DFT (PBEsol) predicts that an Ag substitutional on Ni (Ag_Ni) in trigonal Ni2Pt (P-3m1) (-3% biaxial strain in the (0001) plane (cubic {111}), 5.56% Ag substitution) has a near-Fermi-level density of states (DOS, window half-width ≈ 0.4 eV) of 1.405 states/eV per atom, a DOS spin polarization near E_F of -57.82 %, a net spin magnetization integrated over the cell of 12.27 μ_B and a largest single-site spin moment (m_max) of 0.696 μ_B.

r2SCAN meta-GGA gives orthorhombic Sn2CuAg5 (Pmm2) a near-Fermi-level density of states (DOS, window half-width ≈ 0.4 eV) of 0.247 states/eV per atom.

rev-vdW-DF2 predicts that orthorhombic WTe2 (tungsten ditelluride) (Pmn21) has a near-Fermi-level density of states (DOS, window half-width ≈ 0.4 eV) of 0.277 states/eV per atom.

r2SCAN+rVV10 predicts that a neutral Ti vacancy defect (Vac_Ti) (site 1 of 2) in monoclinic TiHfN2 (P2/m) (supercell of 24 atoms) has a near-Fermi-level density of states (DOS, window half-width ≈ 0.4 eV) of 0.320 states/eV per atom.

DFT (PBEsol) gives cubic CaLi2 (Fd-3m) a near-Fermi-level density of states (DOS, window half-width ≈ 0.4 eV) of 0.778 states/eV per atom.

optB88-vdW gives a Nb substitutional on Ta (Nb_Ta) in hexagonal WVTaN3 (P-6) (16.7% Nb-doped) a near-Fermi-level density of states (DOS, window half-width ≈ 0.4 eV) of 0.568 states/eV per atom.

PBE+D3 gives silver subfluoride (Ag2F) (remark: doubtful) a near-Fermi-level density of states (DOS, window half-width ≈ 0.4 eV) of 0.122 states/eV per atom.

DFT (PBEsol) gives a neutral Hf vacancy in Hf2CN (P-3m1) (36-atom cell) a near-Fermi-level density of states (DOS, window half-width ≈ 0.4 eV) of 0.301 states/eV per atom.

DFT (PBEsol) gives Heusler GaMnCo2 (Fm-3m) a near-Fermi-level density of states (DOS, window half-width ≈ 0.4 eV) of 0.674 states/eV per atom, a DOS spin polarization near E_F of 54.24 % and a largest single-site spin moment (m_max) of 2.739 μ_B. As measured, it has an ordered moment of 3 μB (L21, for Mn).

DFT (PBEsol) predicts that Ni (nickel) has a near-Fermi-level density of states (DOS, window half-width ≈ 0.4 eV) of 1.477 states/eV per atom, a DOS spin polarization near E_F of -71.06 % and a largest single-site spin moment (m_max) of 0.708 μ_B. Measurements on Ni (Fm-3m) find an ordered moment of 0.6 μB (for Ni, reduced to saturation at 0 K).

r2SCAN+rVV10 predicts that a Sb substitutional on Te (Sb_Te) (site 3 of 3) in trigonal WNbSTe3 (P3m1) (substitution level 1/12) has a near-Fermi-level density of states (DOS, window half-width ≈ 0.4 eV) of 0.429 states/eV per atom.

DFT (PBE) gives hexagonal Mg2Sr (P63/mmc) a near-Fermi-level density of states (DOS, window half-width ≈ 0.4 eV) of 0.690 states/eV per atom.